First-principles data

In experiments on CuScO2 (P63/mmc), the volume is 12.74 Å³/atom (290 K, diffraction). With MACE-MPA-0 (machine-learned potential), we obtain for copper scandium oxide (space group No. 187) a volume of 12.4 Å³/atom.